First-principles data

When HfTaN [P4/nmm] is calculated with PBEsol, the density is 14.59 g/cm³, the average nearest-neighbor distance is 2.190 angstrom, the cell length a is 3.085 angstrom, the cell length c is 8.932 angstrom and the average first-shell bond length around the Hf site is 2.210 angstrom.
When unstrained GaSb (F-43m) is measured, the density is 5.6 g/cm³. When zinc-blende GaSb (-3% uniaxial strain parallel to [001]) is calculated with PBEsol, the density is 5.633 g/cm³, the average nearest-neighbor distance is 2.638 angstrom, the d_min(Ga–first shell) is 2.638 angstrom, the maximum first-shell Ga–neighbour separation r_max is 2.638 angstrom and the average Poisson strain is 1.060 %.
As measured, Cu2CaSi2 (I4/mmm) has a = 4.04, c = 10 Å (diffraction). We ran PBEsol on Cu2CaSi2 [I4/mmm] and found that its density is 4.696 g/cm³, its average nearest-neighbor distance is 2.510 angstrom, its cell length a is 4.012 angstrom, its cell length c is 9.812 angstrom and its ⟨d⟩ from the Cu site to its 4 NNs is 2.375 angstrom.
We ran PBEsol on Al2AsP [P-4m2] (2 + 2 superlattice) and found that its density is 3.057 g/cm³, its average nearest-neighbor distance is 2.409 angstrom, its cell length a is 3.947 angstrom, its cell length c is 11.15 angstrom, its mean separation ⟨d⟩ between phosphorus and its 4 closest neighbors is 2.387 angstrom and its mean separation ⟨d⟩ between arsenic and its 4 closest neighbors is 2.445 angstrom.
Experimentally, Nb2CAs (P63/mmc) has a density of 8.025 g/cm³ (theoretical density from lattice parameters) and a = 3.31, c = 11.9 Å (MAX phase). We ran PBEsol on Nb2CAs MAX phase and found that its density is 8.070 g/cm³, its average nearest-neighbor distance is 2.323 angstrom, its cell length a is 3.302 angstrom, its cell length c is 11.89 angstrom and its ⟨d⟩ from the As site to its 12 NNs is 2.979 angstrom.
We ran PBEsol on B32 GaLi (under biaxial strain of -3% in the (001) plane) and found that its density is 4.503 g/cm³ and its strain component in the direction normal to (001) is 3.221 %.
Experimentally, unstrained SrS (cubic, Fm-3m) has a density of 3.7 g/cm³ (288 K). When NaCl-type SrS (under biaxial strain of +0.75% in the (001) plane) is calculated with PBEsol, the density is 3.692 g/cm³, the average nearest-neighbor distance is 2.977 angstrom, the d_min(Sr–first shell) is 2.977 angstrom, the maximum first-shell Sr–neighbour separation r_max is 3.006 angstrom and the strain component in the direction normal to (001) is -0.221 %.
We ran PBEsol on Ni2TiB [Fm-3m] and found that its density is 7.123 g/cm³, its average nearest-neighbor distance is 2.371 angstrom, its cell length a is 5.476 angstrom and its ⟨d⟩ from the B site to its 8 NNs is 2.371 angstrom.
We ran PBEsol on GaAl2N3 [P-3m1] and found that its density is 5.296 g/cm³, its average nearest-neighbor distance is 2.042 angstrom, its cell length a is 2.903 angstrom, its cell length c is 7.116 angstrom and its ⟨d⟩ from the Al site to its 6 NNs is 2.036 angstrom.
We ran r²SCAN on MoSi2C3 [P3m1] and found that its density is 4.658 g/cm³, its average nearest-neighbor distance is 1.909 angstrom, its cell length a is 3.100 angstrom, its cell length c is 8.060 angstrom and its ⟨d⟩ from the Mo site to its 4 NNs is 2.041 angstrom.
When VNb2CN2 [P-6m2] is calculated with PBEsol, the density is 7.563 g/cm³, the average nearest-neighbor distance is 2.150 angstrom, the cell length a is 2.902 angstrom, the cell length c is 8.331 angstrom and the ⟨d⟩ from the V site to its 6 NNs is 2.098 angstrom.
When Pb3ScSe4 [Pm-3m] is calculated with PBEsol, the density is 7.673 g/cm³, the average nearest-neighbor distance is 2.984 angstrom, the cell length a is 5.968 angstrom, the mean separation ⟨d⟩ between scandium and its 6 closest neighbors is 2.984 angstrom and the mean separation ⟨d⟩ between lead and its 6 closest neighbors is 2.984 angstrom.
Experimentally, AlAg2Sc (Fm-3m) has a = 6.564 Å. When AlAg2Sc [Fm-3m] is calculated with PBEsol, the density is 6.923 g/cm³, the average nearest-neighbor distance is 2.819 angstrom, the cell length a is 6.511 angstrom and the ⟨d⟩ from the Sc site to its 8 NNs is 2.819 angstrom.
We ran r²SCAN on WZr3N4 [Pm-3m] and found that its density is 9.252 g/cm³, its average nearest-neighbor distance is 2.259 angstrom, its cell length a is 4.517 angstrom and its ⟨d⟩ from the W site to its 6 NNs is 2.259 angstrom.
In the lab, unstrained MgS (Fm-3m) shows a density of 2.68 g/cm³ (pycnometry). We ran PBEsol on rock-salt MgS [Fm-3m] (+1% uniaxial strain parallel to [001]) and found that its density is 2.678 g/cm³, its average nearest-neighbor distance is 2.585 angstrom, its d_min(S–first shell) is 2.585 angstrom, its maximum first-shell S–neighbour separation r_max is 2.616 angstrom and its average Poisson strain is -0.206 %.
When NiYSb [F-43m] (under biaxial strain of +1.2% in the (001) plane) is calculated with PBEsol, the density is 7.123 g/cm³, the average nearest-neighbor distance is 2.732 angstrom, the d_min(Ni–first shell) is 2.732 angstrom, the maximum first-shell Ni–neighbour separation r_max is 2.732 angstrom and the strain component in the direction normal to (001) is -0.528 %.
As measured, NaZnAs (P4/nmm) has a = 4.176, c = 7.088 Å (C38). When NaZnAs [P4/nmm] is calculated with PBEsol, the density is 4.529 g/cm³, the average nearest-neighbor distance is 2.727 angstrom, the cell length a is 4.120 angstrom, the cell length c is 7.055 angstrom and the ⟨d⟩ from the Zn site to its 4 NNs is 2.569 angstrom.
When GaCuSe2 (chalcopyrite, I-42d) is measured, the density is 5.57 g/cm³ (298 K). We ran r²SCAN on GaCuSe2 [R-3m] and found that its density is 5.320 g/cm³, its average nearest-neighbor distance is 2.333 angstrom, its cell length a is 3.805 angstrom, its cell length c is 21.75 angstrom and its ⟨d⟩ from the Se site to its 4 NNs is 2.507 angstrom.
Experiment gives unstrained AuCs (CsCl type, Pm-3m) a density of 7.065 g/cm³. When AuCs [Pm-3m] (-2.4% uniaxial strain parallel to [001]) is calculated with PBEsol, the density is 7.624 g/cm³, the average nearest-neighbor distance is 3.601 angstrom, the d_min(Au–first shell) is 3.601 angstrom, the maximum first-shell Au–neighbour separation r_max is 3.601 angstrom and the average Poisson strain is 0.811 %.
When L12 Pd3Cu is calculated with PBEsol, the density is 11.51 g/cm³, the average nearest-neighbor distance is 2.693 angstrom, the cell length a is 3.809 angstrom, the mean separation ⟨d⟩ between palladium and its 12 closest neighbors is 2.693 angstrom and the mean separation ⟨d⟩ between copper and its 12 closest neighbors is 2.693 angstrom.
We ran PBEsol on Al2AgCuS4 [I-4] and found that its density is 3.799 g/cm³, its average nearest-neighbor distance is 2.295 angstrom, its cell length a is 5.422 angstrom, its cell length c is 10.52 angstrom, its mean separation ⟨d⟩ between copper and its 4 closest neighbors is 2.298 angstrom and its mean separation ⟨d⟩ between silver and its 4 closest neighbors is 2.479 angstrom.
When VMoHfC2 [R3m] is calculated with PBEsol, the density is 9.831 g/cm³, the average nearest-neighbor distance is 2.114 angstrom, the cell length a is 3.088 angstrom, the cell length c is 21.44 angstrom and the ⟨d⟩ from the Mo site to its 3 NNs is 2.062 angstrom.
When InGaN2 [P3m1] is calculated with PBEsol, the density is 6.585 g/cm³, the average nearest-neighbor distance is 2.010 angstrom, the cell length a is 3.354 angstrom, the cell length c is 11.00 angstrom and the ⟨d⟩ from the In site to its 4 NNs is 2.117 angstrom.
Measurements on Na (Im-3m) find a density of 966 kg/m³. When Na [Im-3m] is calculated with PBEsol, the density is 1.048 g/cm³.